First-principles data

Formula & Symmetry & Case & Functional & Remark & Result & experiment \\
\hline
Ta$_3$NbRu$_4$ & I4/mmm & - & PBEsol & - & E$_f$ -0.3 eV per atom & - \\
Ru$_4$NiCu$_3$Al$_8$ & Amm2 & biaxially strained by -0.5% in the (010) plane & r2SCAN & - & distance from ruthenium to the furthest atom in its first coordination sphere 3.043 angstrom; out-of-plane strain normal to (010) 0.434 % & - \\
Sr2HfMoO6 & Fm-3m & on the lattice of Ba2HfMoO6 & PBEsol+DMFT & - & largest persistent d-electron local moment in the paramagnet 1.670 μB; largest instantaneous d-electron local moment 2.109 μB & - \\
Au$_2$CdSiS$_4$ & I$\bar{4}$2m & - & PET-MAD-S 1.6 (machine-learned potential) & without LO-TO splitting & highest phonon wavenumber at q = 0 (without LO–TO splitting) 470 1/cm & - \\
Hf$_3$ScGe$_4$Sb$_4$ & Amm2 & - & SOGGA & - & electronic DOS in a window of about ±0.4 eV centered on the Fermi energy 0.426 states/eV per atom & - \\
Ge$_2$SeTe & Pmn2$_1$ & - & LDA (VWN) & - & calculated band-gap energy 0.4 eV & - \\
ZrRhAl & P$\bar{6}$2m & - & LDA & - & electronic DOS in a window of about ±0.2 eV centered on the Fermi energy 0.610 states/eV per atom & - \\
Ru$_3$AlCo$_3$ & R3m & - & PET-OMat-S (machine-learned potential) & not the ground state & G$_{Hill}$ 105.6 GPa; aggregate Young's modulus Y (VRH) 270.3 GPa; elastic tensor component C$_{11}$ 372.9 GPa; elastic tensor component C$_{12}$ 131.3 GPa; elastic tensor component C$_{13}$ 109.9 GPa; elastic tensor component C$_{33}$ 394.8 GPa & - \\
Pt$_2$Ni$_3$Al$_5$ & C2/m & - & LDA & - & electronic DOS in a window of about ±0.2 eV centered on the Fermi energy 0.381 states/eV per atom & - \\
Ni3Fe & P63/mmc & - & PBEsol & - & lattice parameter along the a axis 4.936 angstrom; cell parameter along the c axis 4.011 angstrom; crystallographic density D$_x$ 9.101 g/cm3; avg. NN distance r$_{NN}$ 2.457 angstrom & - \\
ZrPt$_2$SSe$_5$ & Cm & - & PET-OMAD-S+D3(BJ) (machine-learned potential) & doubtful: it relaxed to a cell whose proportions differ from the given one's by over 8% & average volume per atom 20 Å³/atom & - \\
AuCoS2 & P2/c & - & r2SCAN50 & - & average volume per atom 17 Å³/atom & - \\
NaHoO$_2$ & C2/m & P2/m atomic arrangement with 50% mixed pairs & HSE06 & - & largest atomic spin magnetic moment 3.954 μB & - \\
MgMnSe$_2$ & P$\bar{4}$m2 & +2% (001) biaxial strain, out-of-plane dimension fixed & PBEsol+SOC & - & net spin moment 1.2 Bohr magnetons per atom & - \\
CeIrAl$_4$Ga$_2$ & P4/mmm & applied [110]–[001] shear of +2.25% & r2SCAN & - & electronic DOS in a window of about ±0.2 eV centered on the Fermi energy 0.709 states/eV per atom; strain energy per atom 2.015 meV/atom; shear component of the stress tensor 1.569 GPa & - \\
Ta$_4$CrW$_3$N$_4$ & I4mm & biaxially strained by -1.5% in the (001) plane & HISS & - & electronic DOS in a window of about ±0.4 eV centered on the Fermi energy 0.207 states/eV per atom; half-trace of the in-plane stress tensor (compression negative) -12.26 GPa & - \\
MgV5O12 & C2 & +1% uniaxial strain along [100] & HSE06 & - & net spin moment 0.2 Bohr magnetons per atom & - \\
B2 ruthenium monoaluminide & Pm$\bar{3}$m & - & r2SCAN & - & elastic tensor component C$_{44}$ 136.0 GPa; Voigt-Reuss-Hill Poisson ratio ν$_{VRH}$ 0.274; longitudinal wave velocity of the polycrystalline aggregate 6.901 km/s; transverse elastic wave velocity in the polycrystal 3.848 km/s; Θ$_D$ (elastic) 538.9 K & Poisson's ratio 0.28 (polycrystal, experimental column of Table 8) \\
scandium disilicide & C2/m & - & PBEsol & - & average volume per atom 17 Å³/atom & ScSi2 (P6/mmm): volume 14.97 Å³/atom (diffraction) \\
C$_{22}$H$_{12}$S$_4$ & P$\bar{1}$ & P = 4 GPa & HSE06+D3 & - & calculated band-gap energy 2.0 eV & - \\
BeMg$_3$S$_2$Te$_2$ & R3m & - & MACE-MPA-0 (machine-learned potential) & - & elastic tensor component C$_{44}$ 10.66 GPa; Voigt-Reuss-Hill Poisson ratio ν$_{VRH}$ 0.349; longitudinal wave velocity of the polycrystalline aggregate 4.630 km/s; transverse elastic wave velocity in the polycrystal 2.229 km/s; Θ$_D$ (elastic) 252.0 K & - \\
C$_4$H$_6$O$_2$S$_2$ & P$\bar{1}$ & - & PBEsol & doubtful & electron effective mass 3.55 m0 & - \\
Pt$_2$PdSe$_6$ & P$\bar{3}$1m & applied [11$\bar{2}$0]–[1$\bar{1}$00] shear of +1.5% & r2SCAN+D3(BJ)-ATM & - & electronic DOS in a window of about ±0.2 eV centered on the Fermi energy 0.237 states/eV per atom; strain energy per atom 0.814 meV/atom; shear component of the stress tensor 0.842 GPa & - \\
Hf3Pt & Pm-3n & - & r2SCAN & - & Voigt-Reuss-Hill Poisson ratio ν$_{VRH}$ 0.393; longitudinal wave velocity of the polycrystalline aggregate 3.578 km/s; transverse elastic wave velocity in the polycrystal 1.501 km/s; Θ$_D$ (elastic) 187.9 K & - \\
Co$_2$LiSi & Fm$\bar{3}$m & in the unit cell of Co$_2$FeSi & PBEsol & - & net spin moment 0.0 Bohr magnetons per atom & - \\
C$_{10}$H$_4$F$_3$NO$_2$S & P2$_1$/c & - & rVV10 & doubtful & hole effective mass m$_h$* harmonically averaged over directions 4.885 m0 & - \\
LaCuPb & P6$_3$mc & in the unit cell of DyCuPb & PBEsol & - & avg. NN distance r$_{NN}$ 2.789 angstrom; mean distance between the lanthanum site and the 14 closest atoms 3.281 angstrom & - \\
K$_3$NaNb$_4$O$_{12}$ & Im$\bar{3}$m & -3.6% (111) biaxial strain, out-of-plane dimension fixed & r2SCAN & - & avg. NN distance r$_{NN}$ 2.098 angstrom; min. Nb–1NN distance 1.944 angstrom; distance from niobium to the furthest atom in its first coordination sphere 1.945 angstrom & - \\
CrZn$_{12}$ & Im$\bar{3}$ & - & HSE12s & not the ground state & net spin moment 0.3 Bohr magnetons per atom & - \\
MgCd$_2$Zn$_3$Te$_6$ & Cm & biaxially strained by -1.5% in the (010) plane & PBEsol & - & electron effective mass 0.09 m0 & - \\
Zr$_5$N$_4$ & R$\bar{3}$m & - & PET-MAD-S 1.6 (machine-learned potential) & without LO-TO splitting & highest phonon wavenumber at q = 0 (without LO–TO splitting) 483 1/cm & - \\
Pb$_3$BiO$_6$ & R$\bar{3}$ & - & HSEsol & - & electronic DOS in a window of about ±0.2 eV centered on the Fermi energy 0.092 states/eV per atom & - \\